* Gd2TiN3 in Immm, (100) plane strained biaxially by +1%: SevenNet-0 (machine-learned potential) average volume per atom 13 A^3/atom
* Ag2NiSn in Pmm2, (001) plane strained biaxially by +4.5%: SevenNet-l3i5 (machine-learned potential) average volume per atom 18 A^3/atom
* Pb2MgBr6 in P-3m1: WC average volume per atom 30 A^3/atom
* In2NAs in P-4m2: DFT-PBEsol average volume per atom 21 A^3/atom
* TiCrCSi in R3m, at a pressure of 6 GPa: DFT-PBE average volume per atom 12 A^3/atom
* Ti2MoCN2 in Imm2: DFT-PBEsol average volume per atom 10 A^3/atom
* Ga2LuAlO6 in R3, +2% [0001] uniaxial strain: DFT-PBE average volume per atom 11 A^3/atom
* ordered In0.5Ga0.5Te in I4/mcm, at 4 GPa, starting from the I4/mcm structure: SevenNet-l3i5 (machine-learned potential) average volume per atom 27 A^3/atom
* TaMoS4 in Cm, (100) plane strained biaxially by -0.75%: PBE+D3(BJ) average volume per atom 18 A^3/atom
* boron phosphide (BP) in Fm-3m: PBE+D3(BJ) average volume per atom 10 A^3/atom [lab value: BP (F-43m): volume 11.77 Å³/atom (diffraction)]
* BaPb2Ti3O9 in Cmmm: revPBE average volume per atom 13 A^3/atom
* Sr2ZnWO6 in P21/c, +1% biaxial strain in the (001) plane: DFT (LDA) average volume per atom 12 A^3/atom [lab value: unstrained Sr2ZnWO6 (P21/c): volume 12.52 Å³/atom (diffraction)]
* PtNi2 in P-3m1: DFT-PBE average volume per atom 13 A^3/atom
* ZnAl2 in P-3m1, (0001) plane strained biaxially by -2%: DFT-PBE (remark: doubtful: the k-mesh, or the interpolation on it, may be too coarse) average volume per atom 16 A^3/atom
* ordered Hf0.25Ti0.75O2 in Cmmm, (010) plane strained biaxially by +3%: PET-OMat-S (machine-learned potential) average volume per atom 12 A^3/atom
* Ag7Cd in Cmmm, (010) plane strained biaxially by -2%: DFT-PBEsol average volume per atom 17 A^3/atom
* CdGeNP in P3m1: DFT-PBE average volume per atom 19 A^3/atom
* CaSnO3 in R-3: rigid-ion Morse (force field) average volume per atom 13 A^3/atom [lab value: volume 13.29 Å³/atom (diffraction)]
* W2MoSi6 in C2/m, +0.75% biaxial strain in the (001) plane: DFT-PBEsol average volume per atom 14 A^3/atom
* Mg2ZnO3 in C2/m, C2/m configuration, 50% heteroatomic pairs: DFT (r2SCAN) average volume per atom 9 A^3/atom
* 2H-copper gallium oxide in P6_3/mmc: PET-OMat-S (machine-learned potential) average volume per atom 11 A^3/atom [lab value: CuGaO2 (R-3m): volume 11.32 Å³/atom (diffraction)]
* Mn3FeF8 in P2/m: DFT-PBEsol average volume per atom 13 A^3/atom
* CoRuAl2 in P4/mmm: DFT-PBEsol average volume per atom 12 A^3/atom
* TiReS2Se2 in P-6m2: PBE+D3(BJ) average volume per atom 19 A^3/atom
* rutile magnesium fluoride in P4_2/mnm: PBE+D4 average volume per atom 11 A^3/atom [lab value: volume 10.87 Å³/atom (diffraction)]
* Pt6GeSb in I4mm: PET-OMAD-S (machine-learned potential) average volume per atom 16 A^3/atom
* molybdenum sulfide selenide (MoSeS) in P-3m1: rev-vdW-DF2 average volume per atom 19 A^3/atom
* NiCu3Al4 in P4/mmm, -0.75% biaxial strain in the (110) plane: DFT-PBEsol average volume per atom 12 A^3/atom
* MnNi in R-3m: WC (remark: not the ground state; doubtful) average volume per atom 10 A^3/atom [lab value: MnNi (P4/mmm): volume 11.89 Å³/atom (diffraction)]
* Au in Fm-3m: RPBE average volume per atom 19 A^3/atom [lab value: volume 16.88 Å³/atom (293 K, diffraction)]
* CuGeO2 in P4/nmm: DFT (LDA) average volume per atom 12 A^3/atom
* GaAl2PAs2 in P3m1: DFT-PBEsol average volume per atom 22 A^3/atom